DFT (PBE) gives tetragonal Ru2Fe2Al3C2 (space group #123) a lattice constant a of 8.386 Å and a lattice constant c of 2.817 Å. DFT (PBE) predicts that tetragonal bismuth antimonate (BiSbO4) (space group #115) has a lattice constant a of 3.690 Å, a lattice constant c of 5.861 Å, a density of 8.215 g/cm³ and a mean distance to the nearest neighbour of 2.182 Å. As measured, AlN (F-43m) has a = 4.38 Å (zincblende, metastable polytype). As measured, AlN (phase not stated) has a density of 3.26 g/cm³ (298 K, hexagonal). DFT (PBEsol) predicts that AlN (space group F-43m) has a lattice constant a of 4.388 Å, a density of 3.223 g/cm³, a mean distance to the nearest neighbour of 1.900 Å and a shortest distance from Al to another atom of 1.900 Å. DFT (PBEsol) gives monoclinic Co5Pd3 (space group #6) (-1% biaxial strain in the (100) plane) a lattice constant a of 4.541 Å, a lattice constant b of 2.575 Å, a lattice constant c of 8.217 Å, a density of 10.61 g/cm³, a mean distance to the nearest neighbour of 2.450 Å and a shortest distance from Pd to its first shell of neighbours of 2.508 Å. Experimentally, Nb2C (Mo2C type, P-3m1) at ambient pressure has a density of 7.85 g/cm³ (x-ray). Experimentally, Nb2C (Mo2C type, pseudohexagonal, P-3m1) at ambient pressure has a = 3.128, c = 4.974 Å. DFT (PBE) gives Nb2C (space group P-3m1) (at 12 GPa) a lattice constant a of 3.087 Å, a lattice constant c of 4.907 Å, a density of 8.110 g/cm³, a mean distance to the nearest neighbour of 2.172 Å, a shortest distance from Nb to its first shell of neighbours of 2.172 Å and a longest distance from Nb to its first shell of neighbours of 2.172 Å. DFT (PBE) predicts that tetragonal Pb2HfRuO6 (space group #123) (at 5 GPa) has a lattice constant a of 4.030 Å, a lattice constant c of 8.083 Å, a density of 9.992 g/cm³, a mean distance to the nearest neighbour of 2.163 Å and a mean distance from the Ru site to its 6 nearest neighbours of 2.002 Å. DFT (PBE) predicts that rhombohedral Y2Sc2Al3N7 (space group #166) (+3.6% biaxial strain in the (0001) plane) has a lattice constant a of 3.277 Å, a lattice constant c of 53.12 Å, a density of 4.505 g/cm³, a mean distance to the nearest neighbour of 2.250 Å, a shortest distance from Sc to its first shell of neighbours of 2.283 Å and a longest distance from Sc to its first shell of neighbours of 2.295 Å. In the lab, TlScS2 (P63/mmc) shows a = 3.761, c = 14.942 Å (powder). DFT (PBEsol) predicts that hexagonal TlScS2 (space group #194) has a lattice constant a of 3.728 Å, a lattice constant c of 14.73 Å, a density of 5.869 g/cm³, a mean distance to the nearest neighbour of 2.714 Å, a shortest distance from Sc to its first shell of neighbours of 2.576 Å and a longest distance from Sc to its first shell of neighbours of 2.576 Å.